SiPt (Pm-3m) was studied in TM, where its cell volume per atom equals 14.0 Å³ per atom. Experiment gives SiPt (Pnma) a volume of 14.79 Å³/atom (diffraction).